Simulation summary

| formula | space group | case | method | result | expt. |
|---|---|---|---|---|---|
| Zn8CoLa2 | P4/mmm, #123 | - | PBE | cell parameter a 4.262 Å; unit cell dimension c 12.45 Å | - |
| Ni2CoFeB4 | Pmm2, #25 | Pmm2 order with 60% unlike pairs | PBE | cell parameter a 2.916 Å; b-axis lattice constant 2.998 Å; unit cell dimension c 7.307 Å; density ρ 7.161 g/cm3; average nearest-neighbor distance 1.955 Å | - |
| Al3V4Er2C3 | Cmcm, #63 | - | PBE | cell parameter a 9.373 Å; b-axis lattice constant 5.418 Å; unit cell dimension c 13.42 Å | - |
| ordered In0.25Ga0.25Al0.5N | I-4, #82 | at 2.5 GPa | PBEsol | cell parameter a 4.544 Å; unit cell dimension c 9.013 Å; density ρ 5.256 g/cm3; average nearest-neighbor distance 1.925 Å; shortest In–X distance (X in the first shell) 2.123 Å; maximum distance from In to its first-shell neighbors 2.123 Å | - |
| Pb2KPCl2 | P-6m2, #187 | at 4 GPa | PBEsol | cell parameter a 3.958 Å; unit cell dimension c 11.33 Å; density ρ 5.999 g/cm3; average nearest-neighbor distance 2.901 Å; shortest Cl–X distance (X in the first shell) 2.960 Å; maximum distance from Cl to its first-shell neighbors 3.100 Å | - |
| Sn2Cu3Ag3 | R-3m, #166 | - | PBE | cell parameter a 4.595 Å; unit cell dimension c 22.57 Å; density ρ 9.074 g/cm3; average nearest-neighbor distance 2.706 Å | - |
| MoNbN2 | P3m1, #156 | at 8 GPa | PBEsol | cell parameter a 3.037 Å; unit cell dimension c 5.959 Å; density ρ 7.566 g/cm3; average nearest-neighbor distance 1.939 Å; shortest N–X distance (X in the first shell) 1.918 Å; maximum distance from N to its first-shell neighbors 2.052 Å | - |
| Li2PbSi | P63/mmc | at 2 GPa | PBEsol | cell parameter a 4.777 Å; unit cell dimension c 8.294 Å; density ρ 5.048 g/cm3; average nearest-neighbor distance 2.731 Å; shortest Si–X distance (X in the first shell) 2.758 Å; maximum distance from Si to its first-shell neighbors 3.072 Å | - |
| Mg4YMn | Cmcm | - | PBE | cell parameter a 3.427 Å; b-axis lattice constant 17.65 Å; unit cell dimension c 9.124 Å | - |
| Nb4VC5 | R-3m | - | PBEsol | cell parameter a 3.110 Å; unit cell dimension c 37.85 Å; density ρ 7.584 g/cm3; average nearest-neighbor distance 2.183 Å; shortest C–X distance (X in the first shell) 2.123 Å; maximum distance from C to its first-shell neighbors 2.223 Å | - |
| GaSb3SeTe5 | Imm2, #44 | +2% uniaxial strain along [010] | PBEsol | cell parameter a 4.241 Å; b-axis lattice constant 6.250 Å; unit cell dimension c 21.94 Å; density ρ 6.578 g/cm3; average nearest-neighbor distance 2.990 Å; shortest Ga–X distance (X in the first shell) 2.940 Å | - |
| manganese thiophosphate (MnPS3) | C2/m, #12 | +1.5% uniaxial strain along [010] | r2SCAN+rVV10 | cell parameter a 5.998 Å; b-axis lattice constant 10.60 Å; unit cell dimension c 6.749 Å; density ρ 2.946 g/cm3; average nearest-neighbor distance 2.140 Å; shortest S–X distance (X in the first shell) 2.025 Å | MnPS3 (monoclinic layered, C2/m): a = 6.077, b = 10.55, c = 6.805 Å (powder XRD, on the paper's own axes) |